Calculated properties

According to HSE06+BSE, orthorhombic CS2 [Cmce, no. 64] (pressure: 3 GPa) has a binding energy of the lowest direct exciton of 1.256 eV. According to SevenNet-l3i5 (machine-learned potential), hexagonal YAuSn [P63mc, no. 186] has a lowest optical phonon at the zone centre (negative if imaginary) of 57.84 cm⁻¹. At the r2SCAN level, cubic GeF3 [Fm-3m, no. 225] shows a volume of 16.3 Å³/atom. At the DD-r2SCANH level, monoclinic BaHfAs2O8 [C2/m, no. 12] shows a theoretical band gap of 7.98 eV. At the PET-MAD-S 1.6 (machine-learned potential) level, Cd4SnS5 [I4/mmm] shows a bulk modulus of 71 GPa. At the mBEEF level, tetragonal TaGa2Al3 [P-4m2, no. 115] shows a density of states within about 0.4 eV of the Fermi level of 0.408 states/eV per atom. At the optB88-vdW level, monoclinic TeS2 [C2, no. 5] shows a theoretical smallest direct gap of 1.849 eV. According to PBEsol+DMFT, monoclinic PbCr2I6 [C2/m, no. 12] has a largest lasting moment of a d shell in the paramagnet of 4.042 μB and a largest instantaneous moment of a d shell of 4.101 μB. According to PBEsol, tetragonal GaAl2P2As [I-4m2, no. 119] has a hole mass (harmonic mean over directions) of 0.255 m_e, a shear modulus (Hill average) of 45.55 GPa, a Young's modulus (Hill average) of 115.1 GPa, an elastic constant C11 of 151.2 GPa and an elastic constant C12 of 32.09 GPa. According to PET-OMAD-S (machine-learned potential), trigonal ordered AlP0.5As0.5 [P3m1, no. 156] (-1.2% (0001) biaxial strain) has a volume of 21.3 Å³/atom. At the PBEsol level, tetragonal Zn3S2Te [I-4m2, no. 119] (+3.6% (001) biaxial strain) shows a volume of 22.4 Å³/atom. According to HSE06, tetragonal Ba2TaS2Se2 [I4/mmm, no. 139] has a theoretical band gap of 0.00 eV. According to r2SCAN, cubic ordered Na2Se0.75S0.25 [Pm-3m, no. 221] has an electron effective mass of 0.28 m_e. According to SevenNet-l3i5 (machine-learned potential), D03 Fe3Ga [Fm-3m, no. 225] has a lowest optical phonon at the zone centre (negative if imaginary) of 143.2 cm⁻¹. At the r2SCAN level, rhombohedral Ga6ScAlO12 [R-3, no. 148] shows a highest zone-centre vibration of the computed cell of 739.6 cm⁻¹ and an energy of mixing from Ga3ScO6 and Ga3AlO6 in the R-3 structure of -8.666 meV/atom. At the PBEsol level, HfTaCSb [P63mc] shows a bulk modulus of 176 GPa. According to AM05, α-WO3 [P4/ncc, no. 130] has a volume of 13.6 Å³/atom. In experiments on WO3 (P4/ncc), the volume is 13.74 Å³/atom (diffraction). According to r2SCAN, tetragonal Zn4SnSe5 [I4/mmm, no. 139] has a density of 6.277 g/cm³, a mean distance to the nearest neighbour of 2.620 Å, a lattice constant a of 3.872 Å, a lattice constant c of 27.35 Å and a mean distance from the Zn site to its 6 nearest neighbours of 2.726 Å. According to LDA, cubic Ta6GaSb [Pm-3, no. 200] has a density of states within about 0.2 eV of the Fermi level of 1.191 states/eV per atom. At the TM level, rhombohedral Ta2CoAl3 [R-3m, no. 166] shows a formation energy of -0.42 eV/atom. At the SCAN level, orthorhombic Mg2RuZn [Imm2, no. 44] (remark: doubtful: it includes the strain energy of another functional's geometry) shows a formation energy of -0.13 eV/atom. At the HSE06 level, monoclinic Cu2ZnSiO4 [C2/m, no. 12] shows a formation energy of -1.54 eV/atom. According to r2SCAN+D3(BJ), tetragonal ordered Mg0.25Zn0.75Te [P-4m2, no. 115] (remark: doubtful: it includes the strain energy of another functional's geometry) has a formation energy of -0.64 eV/atom. At the HISS+SOC level, monoclinic ordered In0.25Ga0.25Al0.5P0.5Sb0.5 [Pm, no. 6] shows a hole mass (harmonic mean over directions) of 0.240 m_e, a shear modulus (Hill average) of 40.25 GPa, a Young's modulus (Hill average) of 101.4 GPa, a highest zone-centre vibration of the computed cell of 447.1 cm⁻¹, an energy of mixing from GaAlPSb and InAlPSb in the Pmc21 structure of 11.17 meV/atom and a Poisson's ratio (Hill average) of 0.260. At the MACE-MPA-0 (machine-learned potential) level, orthorhombic Hf3TaN4 [Pmm2, no. 25] (+1.5% uniaxial deformation along [100]) shows a volume of 11.4 Å³/atom. According to PET-MAD-S 1.6 (machine-learned potential), orthorhombic Ti2MoAlN2 [Imm2, no. 44] has a bulk modulus of 203 GPa. At the PBEsol level, orthorhombic VW [Amm2, no. 38] shows an electron-phonon coupling constant λ of 0.445 and an electrons' mean free path at 300 K of 7.782 nm. According to SevenNet-0 (machine-learned potential), tetragonal NaBaAgPbSe4 [I-4, no. 82] has a formation energy of -0.85 eV/atom. According to HSE06, Cd3Zn4Se7 [R3] has a lattice constant a of 11.01 Å, a lattice constant c of 10.21 Å, a density of 5.358 g/cm³ and a mean distance to the nearest neighbour of 2.508 Å. At the MACE-MPA-0 (machine-learned potential) level, monoclinic Ag2HgGeS2Te2 [C2, no. 5] shows a volume of 28.3 Å³/atom. At the r2SCAN level, MnIrCo4 [F-43m] shows a lowest optical phonon at the zone centre (negative if imaginary) of 115.2 cm⁻¹. At the LDA level, V2ZrS5Te [P3m1] (on the lattice of V2MoS5Te) shows a density of states within about 0.2 eV of the Fermi level of 0.706 states/eV per atom, a spin polarisation near the Fermi level of -11.97 % and a largest spin moment on one atom of 0.597 μB.